Calculated properties

Crystal, Symmetry, experiment, Method, Result
C8H10ClNO3, P-1, "volume = 10.06 Å³/atom (223 K, diffraction)", r2SCAN+rVV10, volume per atom 9 A^3/atom
Er2Ti2O5S2, I4/mmm, -, r2SCAN meta-GGA, hole effective mass in the ab plane 0.53 m0
Ba3SrZn2, "P4mm, tetragonal", -, r2SCAN+rVV10, modulus of rigidity 10.5 GPa; Young's modulus E 26.0 GPa; Poisson ratio 0.23; density ρ 4.25 g/cc; modulus of hydrostatic compression 16.0 GPa; universal elastic anisotropy index 0.29
Ti3Rh, Cmcm, -, r2SCAN meta-GGA, logarithmic volume derivative of the magnetic moment 3.07; modulus of hydrostatic compression 148 GPa
Zr3CrAl3Ge2, "P-62m, hexagonal", -, r2SCAN meta-GGA, 4s-projected electron count per Ge site in the occupied bands 1.2; mean energy of the filled germanium 4s states measured from the Fermi level -9.86 eV; 4p-projected electron count per Ge site in the occupied bands 3.0; mean energy of the filled germanium 4p states measured from the Fermi level -3.85 eV
RuZnP, "Pnma, orthorhombic", -, r2SCAN meta-GGA, ρλ along the worst axis 33.7 ×10⁻¹⁶ Ω m²
SrCaIr2Si2, "P4mm, tetragonal", -, r2SCAN meta-GGA, Ca NQCC (absolute value) 1.06 MHz; highest Ca NQR frequency 0.226 MHz
FrTlBr2, "R-3m, rhombohedral", -, r2SCAN+rVV10, Br NQCC (absolute value) 3.14 MHz; highest Br NQR frequency 1.57 MHz
Y2NiIr3P4, "P-4m2, tetragonal", -, r2SCAN meta-GGA, 3p-projected electron count per P site in the occupied bands 3.6; mean energy of the filled phosphorus 3p states measured from the Fermi level -5.26 eV
La3PtSi3, "Imm2, orthorhombic", -, r2SCAN meta-GGA, 3p-projected electron count per Si site in the occupied bands 2.9; mean energy of the filled silicon 3p states measured from the Fermi level -2.62 eV
YAgCdF6, "P42nm, tetragonal", -, r2SCAN meta-GGA, ΔE(VB1–VB2) 0.00 eV
Sr2MgRh4Ga3, P-4m2, -, r2SCAN meta-GGA, Mg NQCC (absolute value) 2.19 MHz; highest Mg NQR frequency 0.658 MHz
AgScP2S6, "P-31c, trigonal", -, r2SCAN+rVV10, stiffness coefficient c11 92.2 GPa; stiffness coefficient c12 38.6 GPa; stiffness coefficient c13 9.5 GPa; stiffness coefficient c33 31.1 GPa; stiffness coefficient c44 9.9 GPa; stiffness coefficient c15 -2.9 GPa
Mg3Au2Zn7, "R-3m, rhombohedral", -, r2SCAN meta-GGA, N(EF) with SOC 0.20 per eV per atom
RaCoPoO6, "C2, monoclinic", -, r2SCAN+U, convex hull distance ΔE_hull 30 meV per atom; density ρ 6.90 g/cc; E_form (SOC) -1.344 eV per atom
hafnium oxysulfate (HfO(SO4)), "C2/c, monoclinic", -, r2SCAN meta-GGA, E_form -2.4 eV per atom